Compound	Space group	Case	experiment	Theory	Remark	Result
IrRh$_{8}$	I4/mmm, tetragonal	at 4 GPa	-	PBEsol+DMFT	-	largest lasting moment of a d shell in the paramagnet 0.111 μB; largest instantaneous moment of a d shell 1.316 μB; mass enhancement of the quasiparticles 1.182
AgInSTe	I2$_{1}$2$_{1}$2$_{1}$, orthorhombic	+2% uniaxial strain along [100]	-	PBEsol	-	volume 28.1 Å³/atom
cinnabar cadmium telluride	-	+2.4% shear strain between [11-20] and [0001]	unstrained CdTe (F-43m): refractive index 2.69 (single crystal, typical value)	PBEsol	-	onset of strong absorption (10 per μm) 2.078 eV; reflectance at 589 nm 43.20 %; refractive index at 589 nm 4.774; extinction coefficient at 589 nm 0.530; refractive index at 193 nm 1.081; extinction coefficient at 193 nm 1.966
FeNi$_{3}$S$_{4}$	P$\bar{4}$3m, cubic	-	-	PBEsol	-	lowest optical phonon at the zone centre (negative if imaginary) 119.0 cm⁻¹
Fe5In	Cmmm	-	-	HSE06	-	volume 14.0 Å³/atom
BiCeCu$_{2}$O$_{2}$Se$_{2}$	P4mm, tetragonal	-	-	r2SCAN	-	magnetic moment 0.12 μB/atom
CGe$_{10}$Si	Cm, monoclinic	-	-	PET-OMAD-S (machine-learned potential)	-	bulk modulus 75 GPa
AlNb$_{2}$Pt$_{4}$Ti	R$\bar{3}$m, rhombohedral	-	-	HSE06	-	calculated band gap 0.00 eV
Ti2FeCu9	P4/mmm	-	-	EAM (force field)	-	elastic constant C44 61.50 GPa; Poisson's ratio (Hill average) 0.356; longitudinal speed of sound in a polycrystal 3.280 km/s; transverse speed of sound in a polycrystal 1.553 km/s; elastic Debye temperature 222.1 K
Pt$_{2}$S$_{3}$Se$_{3}$Zr	P3m1, trigonal	-	-	r2SCAN+rVV10	-	calculated band gap 0.62 eV
CaI$_{4}$V	P2/m, monoclinic	-	-	DSH	-	largest spin moment on one atom 2.736 μB
BaGe$_{3}$Pt	I4mm, tetragonal	-	volume 21.31 Å³/atom (293 K, diffraction)	MACE-MPA-0 (machine-learned potential)	-	volume 22.2 Å³/atom
Pb$_{3}$Sc$_{5}$	P6$_{3}$/mcm, hexagonal	-	volume 23.90 Å³/atom (diffraction)	PBEsol	-	volume 23.6 Å³/atom
F$_{6}$HfInNa	P312, trigonal	+3% biaxial strain in the (10-10) plane, other dimensions held	-	HSE06	doubtful	electron effective mass 1.00 m_e
AuGa$_{5}$Ru$_{4}$	P4/mmm, tetragonal	-	-	PET-MAD-S 1.6 (machine-learned potential)	-	elastic constant C44 48.47 GPa; Poisson's ratio (Hill average) 0.327; longitudinal speed of sound in a polycrystal 4.752 km/s; transverse speed of sound in a polycrystal 2.411 km/s; elastic Debye temperature 333.7 K
C$_{2}$H$_{6}$Cl$_{5}$TaTe	Cmc2$_{1}$, orthorhombic	at 4 GPa	C2H6Cl5TaTe (Cmc21) at ambient pressure: volume 17.25 Å³/atom (100 K, diffraction)	HSE06+D3(BJ)	-	volume 14.4 Å³/atom
CN$_{2}$NbW$_{2}$	Amm2, orthorhombic	-2% uniaxial strain along [100]	-	PBEsol	-	volume 10.2 Å³/atom
InS$_{2}$Sb	R3m, rhombohedral	-0.75% biaxial strain in the (0001) plane	-	r2SCAN+rVV10	-	strain normal to the (0001) plane 0.750 %
Bi2GaS4I	C2/m	-	-	PBEsol	doubtful	hole mass (harmonic mean over directions) 0.939 m_e
AlGa$_{2}$HfZn$_{3}$	C2/m, monoclinic	C2/m order with 67% unlike pairs	-	r2SCAN	-	volume 17.7 Å³/atom
CaIn$_{2}$Sb	P4/mmm, tetragonal	-	-	sX-LDA	-	density of states within about 0.2 eV of the Fermi level 0.403 states/eV per atom
GeSe2	P63/mmc	-	GeSe2 (phase not stated): formation enthalpy -90 kJ/mol (298 K)	rev-vdW-DF2	-	formation energy 0.03 eV/atom
ordered Cd$_{0.75}$Hg$_{0.25}$S$_{0.75}$Se$_{0.25}$	Amm2, orthorhombic	-	-	PBEsol	-	electron effective mass 0.05 m_e
ordered CuGa$_{0.5}$Al$_{0.5}$Se$_{2}$	Aem2, orthorhombic	+1.2% biaxial strain in the (001) plane	-	HSE06	-	calculated smallest direct gap 0.862 eV
BeCu2GeS4	Aem2	-	-	HSE06	-	median energy of the optical transitions 6.996 eV; energy relative to the I-4 order 17.33 meV/atom
RhSn$_{5}$U	P4/mmm, tetragonal	-	-	HSE06	-	magnetic moment 0.36 μB/atom
Ga5AlN2As4	Cm	+3% uniaxial strain along [001]	-	PET-OMAD-S (machine-learned potential)	-	energy relative to the unstrained cell 5.498 meV/atom; uniaxial stress, positive in tension 3.329 GPa
Cs$_{2}$I$_{5}$Sc	P4/mmm, tetragonal	+0.75% uniaxial strain along [001]	-	HSE06	-	mean transverse strain -0.141 %
CoNi$_{2}$Si$_{6}$	I4/mmm, tetragonal	-	-	MS2	-	density of states within about 0.2 eV of the Fermi level 0.140 states/eV per atom
SnGeSe4	P-42c	-	-	TASK	-	hole mass (harmonic mean over directions) 0.457 m_e
LuPtSi	I4$_{1}$md, tetragonal	-	-	PBEsol	-	density of states within about 0.2 eV of the Fermi level 0.541 states/eV per atom
ordered Mg$_{0.2}$Cd$_{0.4}$Hg$_{0.4}$Se	I$\bar{4}$m2, tetragonal	+0.8% biaxial strain in the (001) plane	-	PBEsol	-	volume 28.2 Å³/atom